DFT results

Ni3Co2MnO8 (space group R-3m, no. 166) by r2SCAN+U -> maximum atomic magnetic moment μ_max 2.69 μ_B, saturation magnetization 0.08 T, abs((N_↑ − N_↓)/(N_↑ + N_↓)) at E_F 100 %, energy by which FM order is favored over the best competing order -66 meV per magnetic atom
NaLiFeO3 (space group Fdd2, no. 43) by r2SCAN+U (remark: the magnetic order is undecided) -> maximum atomic magnetic moment μ_max 3.96 μ_B, energy by which FM order is favored over the best competing order -2.8 meV per magnetic atom
EuIn2 (space group Imma, no. 74) by DFT-PBE -> maximum atomic magnetic moment μ_max 6.90 μ_B, saturation magnetization 0.97 T, abs((N_↑ − N_↓)/(N_↑ + N_↓)) at E_F 48 %, energy by which FM order is favored over the best competing order 9 meV per magnetic atom
ferberite (FeWO4) (space group P2/c) by DFT-PBE -> maximum atomic magnetic moment μ_max 3.31 μ_B, saturation magnetization 0.00 T, energy by which FM order is favored over the best competing order -15 meV per magnetic atom; vs lab value: ordered moment = 4.75 μB (for Fe, at 30 K, by neutron diffraction, on a powder)